Calculated properties

| compound | symmetry | case | observed | theory | ionization potential (IP) [eV] |
|---|---|---|---|---|---|
| PbPtF₆ (11-20) | R-3m | terminated by 2 F, with PbPtF₂ beneath, from the bulk band edges | - | HSE06 | 9.5 |
| Ag₂GeTeS₂ (010) | Imm2 | Ag-terminated, with S beneath, from the bulk band edges | - | r2SCAN+rVV10 | 5.2 |
| CsAuTe (001) | Pmma | CsTe-terminated, with 2 Au beneath, from the bulk band edges | - | HSE06 | 4.0 |
| CCPSe (001) | C2 | terminated by 3 Se, with P beneath, from the bulk band edges | - | HSE06 | 5.6 |
| CuGa₃As₂Te₂ (001) | P-4m2 | terminated by half a layer of Cu, with Te beneath, from the bulk band edges | - | r2SCAN+rVV10 | 4.5 |
| Ca₄GaNbO₈ (10-1) | P2₁/c | NbO₂-terminated, with Ca beneath, from the bulk band edges | - | HSE06 | 7.1 |
| HgBeS₂ (110) | I-42d | S-terminated, with HgBe beneath, from the bulk band edges | - | r2SCAN | 6.1 |
| Cu2AlBS4 | I-4 | (110) surface, ending in S over CuAl, from the bulk band edges | - | r2SCAN | 5.5 |
| YI3 | R-3 | (10-11) surface, ending in I over I and Y, from the bulk band edges | - | HSE06 | 7.5 |
| cesium tin triiodide (001) | P4/mbm | terminated by half a layer of SnI₂, with CsI beneath, from the bulk band edges | CsSnI3 (Pnma): ionisation energy 5.63 eV (powder, He I UPS after Ar sputtering) | r2SCAN+rVV10 | 4.3 |
| barium gallate (0001) | P6₃22 | BaO-terminated, with Ga beneath, from the bulk band edges | - | HSE06 | 6.3 |
| Sc₃GaO₆ (21-34) | R-3 | Sc₂O₃-terminated, with Sc₂Ga₂O₆ beneath, from the bulk band edges | - | r2SCAN | 6.4 |
| Cu₃Sn(PO₄)₄ (101) | Pm | terminated by 2 O, with O beneath, from the bulk band edges | - | r2SCAN | 7.8 |
| nickel gallium oxide (001) | P4₁22 | terminated by half a layer of Ga, with NiGaO₄ beneath, from the bulk band edges | - | r2SCAN+U | 6.3 |
| ordered Mg₀.₅Hg₀.₅Se (10-10) | P3m1 | HgSe-terminated, with MgSe beneath, from the bulk band edges | - | r2SCAN+rVV10 | 6.0 |
| La₂MgO₄ (101) | I4/mmm | MgO-terminated, with O beneath, from the bulk band edges | - | r2SCAN | 5.3 |
| Ca2(O2)F2 | C2/m | (11-1) surface, ending in F over O, from the bulk band edges | - | r2SCAN | 5.4 |
| ordered Mg₀.₁₂₅Zn₀.₈₇₅O (21-30) | P3m1 | MgZnO₂-terminated, with Zn₂O₂ beneath, from the bulk band edges | - | r2SCAN | 6.0 |
| thallous fluoride (201) | Pbcm | Tl-terminated, with F, Tl and F beneath, from the bulk band edges | - | r2SCAN+rVV10 | 5.9 |
| Sr2MgRhO6 | I4/m | (110) surface, ending in Sr2O2 over O, from the bulk band edges | - | HSE06 | 5.2 |
| RbYTe2 | P63/mmc | (10-10) surface, ending in Rb (out of RbTe2) over 2 Te (out of RbTe2) and 2 Y, from the bulk band edges | - | HSE06 | 4.4 |
| Ba2FeTaO6 | Fm-3m | (100) surface, ending in Ba2O2 over FeTaO4, from the bulk band edges | - | HSE06 | 4.2 |
| Cu₂BeSiSe₄ (102) | I-42m | Cu₂BeSiSe₄-terminated, with Cu₂BeSiSe₄ beneath, from the bulk band edges | - | r2SCAN | 5.1 |
| ZnSiSb2 | I-42d | (101) surface, ending in half a plane of Sb over Zn, Sb and Si, from the bulk band edges | - | r2SCAN+rVV10 | 4.4 |
| CrV₃O₉ (100) | C2/c | terminated by half a layer of Cr, with O beneath, from the bulk band edges | - | HSE06 | 7.9 |
| Y6CrGe2S14 | P1 | (001) surface, ending in S over S, Y, GeS, S, Y, YS, 2 S and Cr, from the bulk band edges | - | HSE06 | 5.3 |
| BaCaV₂O₇ (101) | Pnma | terminated by 2 O, with Ca beneath, from the bulk band edges | - | r2SCAN | 7.3 |
| rubidium fluoroborate (100) | Pnma | terminated by F (out of 3 F), with B, 2 F (out of 3 F) and F beneath, from the bulk band edges | - | r2SCAN | 10.1 |
| LaMo₂SbO₉ (010) | C2/c | terminated by 2 Sb, with 2 O, 2 O and 6 O beneath, from the bulk band edges | - | r2SCAN | 6.5 |
| Y3VO7 | C2221 | (001) surface, ending in O over O and YV, from the bulk band edges | - | HSE06 | 7.2 |
| Ag₂HgSnS₄ (110) | I-42m | terminated by half a layer of Ag, with S beneath, from the bulk band edges | - | HSE06 | 6.8 |
| RbV3O8 | P21/m | (010) surface, ending in O (out of VO) over V (out of VO), O, O, RbVO2, O, O and VO, from the bulk band edges | - | HSE06 | 8.7 |